DFT results

LiIrSe2 (space group R-3m), +3% biaxial strain in the (11-20) plane, other dimensions held
functional: PBEsol
lowest optical phonon at the zone centre (negative if imaginary): -65.02 cm⁻¹

CdIn2SnAs4 (space group I-42m, no. 121)
functional: SG4
formation energy: -0.10 eV per atom

MgGeP2 (space group P-4m2, no. 115), [100] axis strained uniaxially by -1.5%
functional: r2SCAN
remark: without LO-TO splitting
highest zone-center phonon frequency: 397 cm⁻¹

ordered Hf0.5Ti0.5O2 (space group P2_1/m, no. 11), same cell size and shape as HfSnO4
functional: r2SCAN
mean distance to the nearest neighbour: 1.968 Å
mean distance from the Ti site to its 7 nearest neighbours: 2.126 Å

CaCdSi (space group Cmcm, no. 63)
functional: vdW-DF-C09
density of states within about 0.4 eV of the Fermi level: 0.215 states/eV per atom

RbBrCl2 (space group R-3m, no. 166)
functional: PBE0
calculated smallest direct gap: 4.761 eV

GaAl2P3 (space group C222_1, no. 20)
functional: PBEsol
formation energy: -0.52 eV per atom

Hf4AlPC2 (space group P-6m2, no. 187)
functional: AM05
volume: 15.5 Å³ per atom

ordered Mg0.25Zn0.75S (space group C2/m, no. 12)
functional: HSE06
mean distance from the Zn site to its 6 nearest neighbours: 2.547 Å

MoW2N6 (space group C222)
functional: PBEsol
remark: doubtful
static dielectric constant: 29.9

Sr4YSc7O16 (space group Pm), at 8 GPa
functional: PET-OMAD-S (machine-learned potential)
volume: 11.9 Å³ per atom

Mo6RuAlC4 (space group P-6m2, no. 187)
functional: PET-MAD-S 1.6 (machine-learned potential)
lowest optical phonon at the zone centre (negative if imaginary): 48.61 cm⁻¹

BaGe2 (space group P-3m1)
functional: HISS
volume: 27.5 Å³ per atom
measured: BaGe2 (I41/amd): volume = 27.76 Å³/atom (diffraction)

CdIn2SiO6 (space group R3, no. 146)
functional: PBEsol
bulk modulus: 167 GPa

NiRu3 (space group C2/m)
functional: HSE06
density of states within about 0.2 eV of the Fermi level: 0.837 states/eV per atom
mean Fermi velocity: 5.124 10⁵ m/s
shear modulus (Hill average): 176.4 GPa
Young's modulus (Hill average): 446.4 GPa
Poisson's ratio (Hill average): 0.265
longitudinal speed of sound in a polycrystal: 6.821 km/s

BN (space group P-6m2, no. 187), pressure: 4.5 GPa
functional: rev-vdW-DF2
remark: doubtful
lattice thermal conductivity along the c axis at 300 K: 18.48 W/(m K)
measured: BN (hexagonal (α-BN), P63/mmc) at ambient pressure: thermal conductivity = 2.9 W/(m K) (along c)